First-principles data

ordered Ga1.5Al0.5O3 (#146) was studied in HSE06@PBE, where its calculated widest gap in the density of states around EF equals 5.074 eV and its calculated electronic gap between occupied and empty levels equals 5.074 eV. Measurements on Ga1.5Al0.5O3 (alloy, monoclinic beta, C2/m) find a band gap of 5.15 eV (film, XPS energy loss onset).
Within HSE06+D3(BJ), La-site Lu (Lu_La) (site 2 of 2) in bixbyite La2O3 (1/16 substitution) is found to have a calculated widest gap in the density of states around EF of 4.761 eV and a calculated electronic gap between occupied and empty levels of 4.761 eV. In the lab, La2O3 (C-form, Ia-3) shows an optical gap of 5.6 eV (film, onset of strong absorption, UV absorption edge).
Within HSE06@PBE, ordered Sn0.125Ge0.125Si0.75 (#111) is found to have a calculated widest gap in the density of states around EF of 0.657 eV and a calculated electronic gap between occupied and empty levels of 0.657 eV.
Within DFT-PBEsol, a neutral Cd-on-Zn antisite defect (Cd_Zn) (site 2 of 2) in MgCdZn4O6 (#10) (cell size N_atoms = 24) is found to have a calculated widest gap in the density of states around EF of 0.453 eV and a calculated electronic gap between occupied and empty levels of 0.453 eV.
Within DFT-r2SCAN, a neutral H interstitial in Mo4SSe7 (P3m1) (36-atom cell) is found to have a calculated widest gap in the density of states around EF of 0.410 eV and a calculated electronic gap between occupied and empty levels of 0.000 eV.
Within HSE06@PBE, Te-site Se (Se_Te) in ordered Mg0.5Cd0.5Te (#115) (1/16 substitution) is found to have a calculated widest gap in the density of states around EF of 2.093 eV and a calculated electronic gap between occupied and empty levels of 2.093 eV.
Within HSE06@PBE, In2GaAlO6 (P-6m2) is found to have a calculated widest gap in the density of states around EF of 3.522 eV and a calculated electronic gap between occupied and empty levels of 3.522 eV.
Within PBE0, AgGaTe2 (#122) is found to have a calculated widest gap in the density of states around EF of 1.927 eV and a calculated electronic gap between occupied and empty levels of 1.927 eV. As measured, it has a band gap of 1.32 eV (chalcopyrite, 298 K, direct).